Simulation summary

compound & symmetry & method & remark & atomic volume [A^3/atom] & expt. \\
\hline
CoGeRuZn & F$\bar{4}$3m, No. 216 & GGA-PBEsol & - & 12.3 & - \\
O$_2$V(R) & - & SevenNet-0 (machine-learned potential) & doubtful: it relaxed to a cell whose proportions differ from the given one's by over 8% & 10.3 & volume = 9.77 Å³/atom (diffraction) \\